Measurements on undoped LiTaO3 (R3c) find a band gap of 4.7 eV.
Task: estimate the revM11 result for a scandium dopant on a tantalum site in ferroelectric lithium tantalate [No. 161] (1 out of 14) (remark: doubtful).
Answer: calculated largest spacing between adjacent energy levels near the Fermi level 6.016 eV

Q: What does AM05 give for a lead dopant on an indium site in Ag2InAlTe4 [No. 82] (1 out of 5) (remark: doubtful: the moment doesn't fit the electron count, so bands are partly filled on this k-mesh)?
A: The calculated largest spacing between adjacent energy levels near the Fermi level is 0.493 eV and the calculated energy of the lowest unoccupied state relative to the highest occupied state is 0.000 eV.

Task: estimate the SCAN result for a neutral bismuth-on-sulfur antisite (site 2 of 3) in Bi3AsS3 [No. 11] (cell size N_atoms = 28).
Answer: calculated largest spacing between adjacent energy levels near the Fermi level 0.307 eV and calculated energy of the lowest unoccupied state relative to the highest occupied state 0.000 eV

When undoped Ba3SiO (orthorhombic inverse perovskite, Pnma) is measured, the band gap is 0.62 eV (ceramic, 300 K, diffuse reflectance).
Q: What does hybrid DFT (HSE06) give for a neutral Cu interstitial in Ba3SiO [Pnma] (40-atom cell)?
A: The calculated largest spacing between adjacent energy levels near the Fermi level is 0.429 eV, the total magnetic moment per cell is 1 Bohr magnetons and the maximum atom-resolved spin moment is 0.021 Bohr magnetons.